- B2 VRu in Pm-3m, under 4 GPa: BLYP volume 14 Å³ per atom; vs measured: VRu (Pm-3m) at ambient pressure: volume = 13.50 Å³/atom (diffraction)
- Al1 Ge2 Ni7 in I4/mmm: BEEF-vdW volume 13 Å³ per atom
- MnNi5Al in P4/mmm: DFT (PBEsol) (remark: not the ground state) volume 12 Å³ per atom
- Cs2SnPbSe6 in P1, +1% biaxial strain in the (001) plane: DFT (PBEsol) volume 35 Å³ per atom